Simulation summary

C2H8MgN2O4S2 (space group P21/c), at 2 GPa by r2SCAN+D3(BJ) → volume 10.7 Å³ per atom [experimental value: C2H8MgN2O4S2 (P21/c) at ambient pressure: volume 12.83 Å³/atom (diffraction)]